Simulation summary

According to GW (G0W0@r2SCAN), orthorhombic AlOF in Pnma, orthorhombic has a calculated band gap of 9.40 eV.
According to DFT-HSE06, rhombohedral La3BiO6 in R-3, rhombohedral has a calculated band gap of 3.87 eV.
At the DFT-r2SCAN level, monoclinic TiW4 in C2/m, monoclinic shows a calculated band gap of 0.00 eV.
At the an optimally tuned hybrid level, trigonal Ca2SF2 in P-3m1, trigonal shows a calculated band gap of 6.15 eV.
According to DFT-r2SCAN, hexagonal MnAl2Si in P63/mmc, hexagonal has a calculated band gap of 0.00 eV.
According to DFT-HSE06, orthorhombic Zn2NCl in Pna21, orthorhombic has a calculated band gap of 3.60 eV. Measurements on it find a band gap of 3.21 eV.
According to DFT-HSE06, tetragonal Zn2GeS4 in I-4, tetragonal has a calculated band gap of 3.11 eV.
According to DFT-r2SCAN, monoclinic VCrSi4 in P2, monoclinic has a calculated band gap of 0.00 eV.